The (001) surface of monoclinic Mn2AlSb (space group P21) (14.8 Å film) was studied in revPBE, where its calculated band gap equals 0.00 eV.
Within optB88-vdW, a sheet of SnO (space group Pmn21) (1 layer) is found to have a CBM depth below vacuum of 2.96 eV. Measurements on SnO (P4/nmm) find an electron affinity of 3.8 eV (printed film about 4 nm thick, UPS).
Within MACE-MPA-0 (machine-learned potential), a substitutional La impurity at the Sr site in cubic SrTiO3 (space group Pm-3m) (1 in 8) is found to have a ΔE_sub of -1.46 eV.
Within LDA, the (100) surface of ZrO2 (space group P42/nmc) (8.9 Å film) is found to have a CBM depth below vacuum of 2.30 eV. In the lab, ZrO2 (phase not stated) shows an electron affinity of 2.4 eV.
monoclinic InAl5N6 (space group Cm) was studied in HSE06@PBE, where its calculated band gap equals 3.74 eV.
A 2D sheet of monoclinic BiSbTe3 (space group P2/m) (1 layer) was studied in PBE+D3, where its formation energy from the elements equals -0.11 eV atom⁻¹.
The (010) surface of Na2Ag3Cl5 (space group C2/m) (7.9 Å film) was studied in HSEsol, where its calculated lowest direct band-gap energy E_dir equals 3.389 eV.
Within PBEsol+D3, the (110) surface of In4AlN5 (space group C2/m) (12.1 Å film) is found to have a calculated band gap of 0.00 eV.
A substitutional Zr impurity at the Ti site in orthorhombic HfTiGe2Si2 (space group F222) (1 in 6) was studied in PBEsol, where its mean density of states in a window of roughly ±0.4 eV centred on E_F equals 0.348 states/eV per atom.
Within PBE, a (110) film of Nb (about 12 Å thick, with V for the outermost Nb) is found to have an average nearest-neighbor distance of 2.645 Å, a vertical distance between the top and bottom atoms of 8.731 Å and a d_NN between a substituted site and the rest of the film of 2.590 Å.
Within HSE06+D3(BJ), the (110) surface of cubic AlAs (6.1 Å film) is found to have a calculated band gap of 0.91 eV. In the lab, bulk AlAs (zinc blende, F-43m) shows a band gap of 2.2 eV (300 K).
The (001) surface of monoclinic ordered CoGe0.5Si0.5 (space group P21) (9.0 Å film) was studied in PBEsol, where its vacuum work function equals 4.59 eV.
The (100) surface of tetragonal Zr2N (space group P42/mnm) (10.7 Å film) was studied in LDA (remark: doubtful: it includes the strain energy of another functional's geometry), where its specific surface energy equals 2.89 J/m2.
The (110) surface of rock salt TiC (space group Fm-3m) (9.2 Å film) was studied in vdW-DF2 (remark: doubtful: it includes the strain energy of another functional's geometry), where its specific surface energy equals 3.32 J/m2. When TiC (Fm-3m) is measured, the mean surface energy is 1.19 J/m² (face).
Within RPBE, a (110) thin film of TiO2 (about 8 Å thick) is found to have a calculated lowest direct band-gap energy E_dir of 2.551 eV.
Within LDA, cubic ordered Sc0.25In0.75N (space group Pm-3m) is found to have a K_0 of 190 GPa.
bcc Fe (space group Im-3m) was studied in RPBE, where its mean atomic volume equals 11.8 Å^3/atom. As measured, Fe (Im-3m) has a volume of 11.78 Å³/atom (298 K, diffraction).
Within PBEsol+D3(BJ), Sn2S3Se (space group Cm) is found to have a hole effective mass m_h* harmonically averaged over directions of 0.840 m0.
Within PBE, a substitutional Co impurity at the Fe site in awaruite (Ni3Fe) (1 in 8) is found to have a cell parameter a of 3.542 Å, an average bond length at the dopant site (12 nearest neighbors) of 2.497 Å and a volume change per atom of -0.222 %.
Within HSE06@PBE, the (010) surface of orthorhombic ordered Hf0.5Zr0.5O2 (space group Pmmn) (3.6 Å film) is found to have a CBM depth below vacuum of 1.87 eV.
Within r²SCAN, a sheet of SiH (space group P-3m1) (5 layers) is found to have a CBM depth below vacuum of 3.00 eV.
The (11-20) surface of trigonal Ga2NAs (space group P3m1) (5.4 Å film) was studied in PBEsol, where its specific surface energy equals 0.42 J/m2.
The (001) surface of NaBH4 (space group P42/nmc) (11.6 Å film) was studied in PBEsol+D3(BJ), where its CBM depth below vacuum equals 0.89 eV.
Within PBE+D3(BJ), a 2D sheet of monoclinic SnGeS2Se2 (space group Pm) (2 layers) is found to have a calculated lowest direct band-gap energy E_dir of 0.348 eV.